{"compound": "zinc-blende aluminum arsenide", "system": "-0.75% biaxial strain in the (001) plane", "method": "DFT (PBEsol)", "calculated VBM–CBM gap [eV]": 1.28, "measured": "unstrained AlAs (F-43m): band gap 2.16 eV (approximate)"}
{"compound": "AlGa2P3", "space_group": "I-4m2", "system": "+2% biaxial strain in the (001) plane", "method": "rSCAN", "calculated VBM–CBM gap [eV]": 1.67}
{"compound": "SnAl2Se", "space_group": "I-42d", "system": "+3% biaxial strain in the (110) plane, other dimensions held", "method": "evGW0@r2SCAN", "calculated VBM–CBM gap [eV]": 1.37}
{"compound": "HfY2O3", "space_group": "I4/mmm", "method": "DFT (PBEsol)", "calculated VBM–CBM gap [eV]": 0.00}
{"compound": "Nb2RuAg", "space_group": "P4/mmm", "method": "MS-PBEl", "calculated VBM–CBM gap [eV]": 0.00}
{"compound": "CdZnS2", "space_group": "P3m1", "method": "DD-PBE0", "calculated VBM–CBM gap [eV]": 2.51}
{"compound": "C49 TiSi2", "space_group": "Cmcm", "system": "+1.5% uniaxial strain along [001]", "method": "HSE06 hybrid DFT", "calculated VBM–CBM gap [eV]": 0.00, "measured": "unstrained TiSi2 (C49, Cmcm): band gap 0 eV (metallic, no gap)"}
{"compound": "MgLiVO4", "space_group": "Cmcm", "system": "at 2.5 GPa", "method": "LDA+U", "calculated VBM–CBM gap [eV]": 3.40, "measured": "MgLiVO4 (Cmcm) at ambient pressure: band gap 3.43 eV (powder, UV-Vis diffuse reflectance)"}
{"compound": "Sn2CdBeP4", "space_group": "I-4", "method": "PBE0", "calculated VBM–CBM gap [eV]": 2.23}
{"compound": "NbNi4Ga", "space_group": "C2/m", "method": "HSE06 hybrid DFT", "remark": "doubtful: it relaxed to a cell whose proportions differ from the given one's by over 8%", "calculated VBM–CBM gap [eV]": 0.00}
{"compound": "MgZnK2F6", "space_group": "Fm-3m", "system": "on the lattice of MgZnTl2F6", "method": "vdW-DF3-opt1", "calculated VBM–CBM gap [eV]": 5.37}
{"compound": "Zn2Sn2As3Sb", "space_group": "C2", "method": "r2SCAN meta-GGA", "remark": "doubtful: the gap is so narrow that the bands may be crossed or inverted", "calculated VBM–CBM gap [eV]": 0.12}
{"compound": "BiNbZr", "space_group": "I4/mmm", "method": "optB88-vdW", "calculated VBM–CBM gap [eV]": 0.00}
{"compound": "Sc2Au4ZnGa", "space_group": "P4/mmm", "method": "HSE06 hybrid DFT", "calculated VBM–CBM gap [eV]": 0.00}
{"compound": "TeO2", "space_group": "Ima2", "method": "ωB97X", "calculated VBM–CBM gap [eV]": 8.29, "measured": "TeO2 (amorphous): optical gap 3.37 eV"}
{"compound": "InAgLi2", "space_group": "F-43m", "method": "r2SCAN meta-GGA", "calculated VBM–CBM gap [eV]": 0.00}
{"compound": "Rh2MgSi", "space_group": "P4/mmm", "method": "PBEsol+DMFT", "calculated VBM–CBM gap [eV]": 0.00}
{"compound": "YAgO2", "space_group": "P63/mmc", "system": "at 16 GPa", "method": "DFT-LDA", "calculated VBM–CBM gap [eV]": 2.80}
{"compound": "TlCl", "space_group": "Cmcm", "method": "rVV10", "calculated VBM–CBM gap [eV]": 2.15, "measured": "TlCl (CsCl structure, Pm-3m): band gap 3.25 eV (4.2 K, indirect, X6+ to R6-)"}
{"compound": "tin ditelluride", "space_group": "Fdd2", "method": "DSH", "calculated VBM–CBM gap [eV]": 1.91}
{"compound": "TaNbPt2Pd8", "space_group": "C2/m", "system": "+4.5% uniaxial strain along [100]", "method": "HSEsol+SOC", "calculated VBM–CBM gap [eV]": 0.00}
{"compound": "Nb2Hf2CN3", "space_group": "Cmmm", "method": "r2SCAN+SOC", "calculated VBM–CBM gap [eV]": 0.00}
{"compound": "Al2Au2SeS3", "space_group": "C2", "system": "on the lattice of Ag2Al2SeS3", "method": "HSE06 hybrid DFT", "calculated VBM–CBM gap [eV]": 2.67}
{"compound": "Li4Rb2KCsTe4", "space_group": "I4mm", "system": "-0.75% biaxial strain in the (001) plane", "method": "DD-PBE0", "calculated VBM–CBM gap [eV]": 3.67}
{"compound": "Cu3PSSe3", "space_group": "Cm", "method": "HSE06 hybrid DFT", "calculated VBM–CBM gap [eV]": 1.47}
{"compound": "Ta3NbAsBi3", "space_group": "Cm", "method": "HSE06 hybrid DFT", "calculated VBM–CBM gap [eV]": 0.00}
{"compound": "B2 AlPt", "method": "optB88-vdW", "calculated VBM–CBM gap [eV]": 0.00, "measured": "AlPt (P213): band gap 0 eV (a metal, no gap)"}
{"compound": "RhAl3S6", "space_group": "R-3", "method": "WC", "calculated VBM–CBM gap [eV]": 0.97}
{"compound": "Tl2HSBr", "space_group": "P2_1/m", "method": "r2SCAN meta-GGA", "calculated VBM–CBM gap [eV]": 2.13}
{"compound": "MgSbAs", "space_group": "Pna2_1", "method": "HSE06 hybrid DFT", "calculated VBM–CBM gap [eV]": 1.21}
{"compound": "cobalt digermanide", "space_group": "Cmce", "system": "-0.75% biaxial strain in the (001) plane", "method": "DFT (PBEsol)", "calculated VBM–CBM gap [eV]": 0.00, "measured": "unstrained CoGe2 (phase not stated): band gap 0 eV (metallic, no gap)"}
{"compound": "titanium dichloride", "space_group": "R3m", "method": "DFT-LDA", "calculated VBM–CBM gap [eV]": 0.77}